Calculated properties

Within GGA-PBEsol, SrCO3 (Ama2) is found to have a calculated direct gap E_g,dir of 4.900 eV.
The (110) surface of SnPo (F-43m) (7.6 Å film) was studied in mTASK, where its calculated direct gap E_g,dir equals 1.309 eV.
Within HSE, Rb2K2CdP2 (R-3m) is found to have a calculated direct gap E_g,dir of 1.493 eV and a harmonic average of the effective mass of holes over crystal directions of 1.828 mₑ.
Within HISS, a freestanding sheet of AcSbOSe2 (P4/nmm, No. 129) (1 layer) is found to have a calculated direct gap E_g,dir of 0.484 eV.
The (0 0 1) surface of SiGe (C2/m, No. 12) (13.4 Å film, hydrogen-capped) was studied in HSE06@PBE (remark: doubtful: the cell's symmetry or starting geometry may have kept it from a lower structure), where its calculated direct gap E_g,dir equals 1.876 eV.
Within HSE, Sr2CuGaO3S (P4/nmm, No. 129) is found to have a calculated direct gap E_g,dir of 2.061 eV. Experiment gives it a band gap of 2.43 eV (powder, diffuse reflectance).
Within HSE, the (11-20) surface of Cd4HgS2Se3 (R3m, No. 160) (6.4 Å film) is found to have a calculated direct gap E_g,dir of 2.224 eV.
The (11-20) surface of Mg2CdZnTe4 (R3m, No. 160) (11.2 Å film) was studied in HSE, where its calculated direct gap E_g,dir equals 2.704 eV.
A freestanding sheet of HgPtCl6 (C2/m, No. 12) (3 layers) was studied in HISS, where its calculated direct gap E_g,dir equals 3.177 eV.
The (1 1 1) surface of K2Pt (Fm-3m, No. 225) (8.6 Å film) was studied in GGA-PBEsol, where its calculated direct gap E_g,dir equals 1.386 eV.
A freestanding sheet of GaSF (R3m, No. 160) (1 layer) was studied in HISS, where its calculated direct gap E_g,dir equals 5.338 eV.
Pb3CdSnTe5 (Cm, No. 8) was studied in HISS, where its calculated direct gap E_g,dir equals 1.072 eV and its harmonic average of the effective mass of holes over crystal directions equals 0.176 mₑ.
A freestanding sheet of Zr4SnSe10 (C2/m, No. 12) (1 layer) was studied in HSE12s, where its calculated direct gap E_g,dir equals 1.346 eV.
RbNaPb2As2 (P3m1, No. 156) was studied in HISS, where its calculated direct gap E_g,dir equals 0.788 eV.
Sn4Ge4Se5Te3 (Pm, No. 6) was studied in TPSS, where its calculated direct gap E_g,dir equals 0.667 eV.
Within GGA-PBEsol, the (0001) surface of trigonal Na3InCl6 (P-31c, No. 163) (18.5 Å film) is found to have a calculated direct gap E_g,dir of 3.651 eV.